Task: estimate the DFT (PBEsol) result for Ba<sub>2</sub>O<sub>6</sub>SnTa in P4/mmm, no. 123 (+4.5% (001) biaxial strain).
Answer: V/N 15.0 Å³/atom

Task: estimate the DFT (PBEsol) result for CuSn<sub>3</sub>Zr<sub>5</sub> in P6<sub>3</sub>/mcm, no. 193 (+3% [0001] uniaxial strain).
Answer: V/N 20.9 Å³/atom

Task: estimate the PET-MAD-S 1.6 (machine-learned potential) result for N<sub>7</sub>Nb<sub>5</sub>TaTi in I4mm, no. 107 (under 4 GPa).
Answer: V/N 10.4 Å³/atom

Q: What does Tersoff (force field) give for ordered Ge<sub>0.375</sub>Si<sub>0.625</sub> in Cm, no. 8 (+0.75% [100] uniaxial strain)?
A: The V/N is 21.0 Å³/atom.

Q: What does vdW-DF-cx give for ScB2N3 in Fmm2?
A: The V/N is 9.7 Å³/atom.

Task: estimate the MACE-MPA-0 (machine-learned potential) result for B<sub>3</sub>CoHf<sub>3</sub>Ru<sub>2</sub> in Amm2, no. 38 (+1% (100) biaxial strain).
Answer: V/N 12.8 Å³/atom

Q: What does DFT (PBE) give for SnGe in P63/mmc (at 4.5 GPa)?
A: The V/N is 23.0 Å³/atom.

Q: What does DFT (PBEsol) give for ordered Sn<sub>0.1</sub>Si<sub>0.4</sub>Ge<sub>0.5</sub> in R3m, no. 160 (-2% (0001) biaxial strain)?
A: The V/N is 21.9 Å³/atom.

Q: What does DFT (r2SCAN) give for GaIn<sub>2</sub>Sb<sub>3</sub> in P3m1, no. 156?
A: The V/N is 33.1 Å³/atom.

Task: estimate the DFT (LDA) result for ScInN2 in R-3m (-1.5% uniaxial strain along [0001]).
Answer: V/N 11.5 Å³/atom

Task: estimate the DFT (PBEsol) result for sulfur in P3<sub>2</sub>21, no. 154 (under 4.5 GPa).
Answer: V/N 18.4 Å³/atom
As measured, S (Fddd) at ambient pressure has a volume of 25.76 Å³/atom (298 K, diffraction).

Q: What does DFT (PBE) give for ReTa in Cmmm, no. 65 (+0.5% [010] uniaxial strain)?
A: The V/N is 16.3 Å³/atom.